First-principles data

N12 run on NiGeO3(0001) slab (R-3, No. 148), 18.2 Å thin film finished: max. atomic spin moment ms = 1.518 μB
r²SCAN+rVV10 run on LiRaFeF6 (P312, No. 149) finished: max. atomic spin moment ms = 4.172 μB
DFT-LDA run on Mg2MnI6 (P-31m) finished: max. atomic spin moment ms = 4.736 μB
WC run on rhodochrosite (MnCO3) (R-3c, No. 167) finished: max. atomic spin moment ms = 4.551 μB; vs experimental value: ordered moment = 5 μB (calcite, for Mn)
WC run on L21 TaCo2Ga(110) slab, 6.2 Å thin film (remark: doubtful) finished: max. atomic spin moment ms = 0.004 μB
GGA-PBEsol run on UIrSn (P-62m, No. 189), neutral U antisite on the Ir site (next to 6 Sn and 3 U), supercell of 27 atoms (remark: doubtful: the result may have an error that comes from the set-up or the analysis) finished: max. atomic spin moment ms = 1.784 μB
r²SCAN run on LiOsF6 (R-3, No. 148) finished: max. atomic spin moment ms = 1.675 μB
HSE run on trirutile Cr2TeO6 finished: max. atomic spin moment ms = 2.603 μB; vs experimental value: ordered moment = 2.45 μB (powder, for Cr, 4.2 K, neutron diffraction)
GGA-PBEsol run on CuB4O7 (Cmcm, No. 63) finished: max. atomic spin moment ms = 0.665 μB
GGA-PBEsol run on Li2MnF5 (C2/c, No. 15) finished: max. atomic spin moment ms = 3.312 μB
GGA-PBEsol run on M-type GdTaO4(010) slab (C2/c, No. 15), 16.5 Å thin film finished: max. atomic spin moment ms = 6.871 μB
BLYP run on Tl2ReCl6(111) slab (Fm-3m, No. 225), 5.6 Å thin film (remark: not the ground state) finished: max. atomic spin moment ms = 2.102 μB
B3LYP run on Cs3MoO3F3 (R3, No. 146), Cl on the O site, 1-in-9 replacement (remark: doubtful: differences from other cells or methods may come from unequal k-meshes, smearings or other settings) finished: max. atomic spin moment ms = 0.488 μB
r²SCAN run on RhFeNi2O6 (R3, No. 146) finished: max. atomic spin moment ms = 3.871 μB
HSE run on ThNp3O4Se4 (I4mm, No. 107) finished: max. atomic spin moment ms = 3.161 μB
HSE run on K2VBr6 (Fm-3m, No. 225) finished: max. atomic spin moment ms = 1.144 μB
HSE run on K2IrCl2Br4(001) slab (C2/m, No. 12), 17.5 Å thin film finished: max. atomic spin moment ms = 0.670 μB
r²SCAN+rVV10 run on RbMnCl2Br (I4/mcm) finished: max. atomic spin moment ms = 4.492 μB
HISS run on CsHg2GaSe4, (001) surface slab, ~9 Å thick, indexed on the ordered crystal's axes, outermost Hg replaced by Cu finished: max. atomic spin moment ms = 0.266 μB
HSE run on KCeSe4 (P4/nbm, No. 125) finished: max. atomic spin moment ms = 0.959 μB
vdW-DF-cx run on Mg4NiO5(100) slab (C2/m, No. 12), 17.1 Å thin film finished: max. atomic spin moment ms = 1.535 μB
HSE run on Ba6RuOsN6O (R3, No. 146) finished: max. atomic spin moment ms = 0.998 μB
r²SCAN run on Cs6Cd6SCl11Br6 (C2/m, No. 12) finished: max. atomic spin moment ms = 0.703 μB
HSE run on FeCo6Pd(11-20) slab (P3m1, No. 156), 3.8 Å thin film finished: max. atomic spin moment ms = 3.262 μB